Crystal & Symmetry & expt. & Method & Theoretical band gap [eV] \\
\hline
Hg3ZnS2Cl4 & P63mc & optical gap = 2.65 eV (hexagonal) & r2SCAN meta-GGA & 2.8 \\
Li2Pt & Fm-3m & - & HSE06 hybrid DFT & 0.3 \\
K$_{3}$RhH$_{4}$F$_{10}$ & P$\bar{1}$, No. 2 & - & HSE06 hybrid DFT & 4.5 \\
Ag$_{5}$PS$_{4}$Cl$_{2}$ & Amm2, No. 38 & band gap = 2.71 eV (powder, UV-vis-NIR diffuse reflectance) & HSE06 hybrid DFT & 2.6 \\